DFT-LDA run on 2H-LiNbS2 finished: volume = 15.0 Å³/atom [experimental value: volume 15.49 Å³/atom (diffraction)]
DFT-LDA run on ZrHfC (R3m) finished: volume = 15.9 Å³/atom
PET-MAD-S 1.6 (machine-learned potential) run on BeZnSeTe (R3m) finished: volume = 22.6 Å³/atom
MACE-MPA-0 (machine-learned potential) run on LiCd2P2 (I4/mmm) finished: volume = 20.7 Å³/atom
GFN1-xTB (tight binding) run on Pd, +2.4% uniaxial strain along [001] finished: volume = 15.9 Å³/atom [experimental value: unstrained Pd (Fm-3m): volume 14.71 Å³/atom (diffraction)]
PET-OMAD-S+D3(BJ) (machine-learned potential) run on CaMg2Sb2 (P-3m1), -0.5% biaxial strain in the (0001) plane finished: volume = 26.2 Å³/atom [experimental value: unstrained CaMg2Sb2 (P-3m1): volume 28.51 Å³/atom (diffraction)]
PBEsol+U run on LaYCu2O4 (P2/m) finished: volume = 16.5 Å³/atom
MACE-MPA-0 (machine-learned potential) run on rock-salt ScAs (Fm-3m), -1.2% biaxial strain in the (001) plane finished: volume = 20.3 Å³/atom [experimental value: unstrained ScAs (Fm-3m): volume 20.39 Å³/atom (diffraction)]
DFT (PBE) run on ZnSe (Fm-3m) finished: volume = 19.4 Å³/atom [experimental value: ZnSe (F-43m): volume 22.76 Å³/atom (diffraction)]
EAM (force field) run on Pb (Fm-3m) finished: volume = 30.3 Å³/atom [experimental value: volume 30.33 Å³/atom (diffraction)]
BLYP run on BaAlGeH (P3m1), +2% biaxial strain in the (0001) plane finished: volume = 24.0 Å³/atom [experimental value: unstrained BaAlGeH (P3m1): volume 21.32 Å³/atom (300 K, diffraction)]
DFT-LDA run on TiS2 (I4_1/amd) finished: volume = 18.0 Å³/atom [experimental value: TiS2 (C2/m): volume 39.12 Å³/atom (diffraction)]